First-principles data

- orthorhombic PdNiSi2 [Pmn21], uniaxially strained by +1% along [001]: PBEsol (remark: doubtful) DOS near EF (about ±0.2 eV) 0.250 states/eV per atom
- trigonal NbWMo [P3m1], at 4 GPa: r²SCAN DOS near EF (about ±0.2 eV) 0.458 states/eV per atom, Fermi velocity averaged over the Fermi surface 8.164 10⁵ m/s
- ZrTaC2 [R-3m]: PW91 DOS near EF (about ±0.2 eV) 0.282 states/eV per atom, Fermi velocity averaged over the Fermi surface 7.254 10⁵ m/s
- trigonal HfMoN2 [P-3m1]: revTPSS DOS near EF (about ±0.2 eV) 0.280 states/eV per atom, Fermi velocity averaged over the Fermi surface 3.914 10⁵ m/s
- orthorhombic CoAgCu2 [Pmm2], uniaxially strained by -0.8% along [001]: PBEsol DOS near EF (about ±0.2 eV) 0.893 states/eV per atom, Fermi velocity averaged over the Fermi surface 2.923 10⁵ m/s, spin polarisation near the Fermi level -62.34 %, maximum local spin moment 1.603 μ_B, strain energy per atom 0.566 meV atom⁻¹
- TiNbMo2 [Imm2], +1.6% biaxial strain in the (001) plane: rev-vdW-DF2 DOS near EF (about ±0.2 eV) 0.936 states/eV per atom, strain energy per atom 7.110 meV atom⁻¹, direction-averaged in-plane stress σip (positive for tension) 3.886 GPa
- tetragonal Cd2Zn [I4/mmm]: PBE DOS near EF (about ±0.2 eV) 0.356 states/eV per atom, Fermi velocity averaged over the Fermi surface 12.90 10⁵ m/s, GH 6.56 GPa, isotropic Young's modulus in the Voigt–Reuss–Hill (VRH) scheme 19.00 GPa, elastic constant C11 71.68 GPa, elastic constant C12 63.99 GPa
- HfMoS4, 2D slab: PBE+SOC DOS near EF (about ±0.2 eV) 0.548 states/eV per atom
- hexagonal LaPd2Si3 [P6/mmm]: PBEsol (remark: doubtful) DOS near EF (about ±0.2 eV) 0.441 states/eV per atom
- orthorhombic silver arsenide [Pmm2], -1% (001) biaxial strain: rev-vdW-DF2 DOS near EF (about ±0.2 eV) 0.312 states/eV per atom, Fermi velocity averaged over the Fermi surface 7.376 10⁵ m/s, strain energy per atom 0.942 meV atom⁻¹, direction-averaged in-plane stress σip (positive for tension) -0.965 GPa
- monoclinic selenium [C2/m], at 1.5 GPa: r2SCAN+D3(BJ) (remark: doubtful) DOS near EF (about ±0.2 eV) 0.113 states/eV per atom
- rock-salt ZrN [Fm-3m], +3% biaxial strain in the (110) plane: r²SCAN DOS near EF (about ±0.2 eV) 0.328 states/eV per atom, Fermi velocity averaged over the Fermi surface 10.09 10⁵ m/s, strain energy per atom 32.35 meV atom⁻¹, direction-averaged in-plane stress σip (positive for tension) 13.64 GPa
- tetragonal potassium tetrafluoropalladate(II) [I4/mmm]: SCAN DOS near EF (about ±0.2 eV) 0.239 states/eV per atom
- tetragonal NbTiN2 [P4/mmm], -1% (100) biaxial strain: rev-vdW-DF2 DOS near EF (about ±0.2 eV) 0.455 states/eV per atom, Fermi velocity averaged over the Fermi surface 7.793 10⁵ m/s, strain energy per atom 3.883 meV atom⁻¹, direction-averaged in-plane stress σip (positive for tension) -5.973 GPa
- rhombohedral NbMoS4 [R3m], uniaxially strained by +0.8% along [1-100]: PBE+D3(BJ) DOS near EF (about ±0.2 eV) 0.418 states/eV per atom, strain energy per atom 0.524 meV atom⁻¹, uniaxial stress (+ tensile, − compressive) 1.442 GPa
- hexagonal Na2LiNbO4 [P-6m2]: PBEsol (remark: doubtful) DOS near EF (about ±0.2 eV) 0.423 states/eV per atom
- monoclinic GaB2N2Sb [Cm], at 2 GPa: optB88-vdW DOS near EF (about ±0.2 eV) 0.310 states/eV per atom
- cubic CoFe [Pm-3m], uniaxially strained by -2% along [111]: rSCAN DOS near EF (about ±0.2 eV) 0.388 states/eV per atom, Fermi velocity averaged over the Fermi surface 5.488 10⁵ m/s, spin polarisation near the Fermi level -29.49 %, maximum local spin moment 3.025 μ_B, strain energy per atom 4.891 meV atom⁻¹, uniaxial stress (+ tensile, − compressive) -7.326 GPa; vs lab value: unstrained CoFe (Pm-3m): ordered moment 2.9 μB (for Fe, ordered alloy, neutron diffraction and magnetometer)
- monoclinic ordered IrNiSi0.5Ge1.5 [Pm]: RPBE DOS near EF (about ±0.2 eV) 0.316 states/eV per atom
- tetragonal PbSnCdSe3 [I4mm], at 2 GPa: PBE (remark: doubtful) DOS near EF (about ±0.2 eV) 0.073 states/eV per atom
- B2 CoTi: PBEsol DOS near EF (about ±0.2 eV) 1.117 states/eV per atom, Fermi velocity averaged over the Fermi surface 3.272 10⁵ m/s, spin polarisation near the Fermi level 10.80 %, GH 53.54 GPa, isotropic Young's modulus in the Voigt–Reuss–Hill (VRH) scheme 146.1 GPa, elastic constant C11 233.2 GPa; vs lab value: shear modulus 54 GPa, Young's modulus 143 GPa, C11 203 GPa (rectangular parallelepiped resonance)
- Ba2TiSbS6 [P-3m1]: WC DOS near EF (about ±0.2 eV) 0.165 states/eV per atom
- hexagonal TiMoTe4 [P-6m2], -3% (0001) biaxial strain: LDA DOS near EF (about ±0.2 eV) 0.413 states/eV per atom
- cubic tantalum phosphide [Fm-3m]: MS2 DOS near EF (about ±0.2 eV) 0.649 states/eV per atom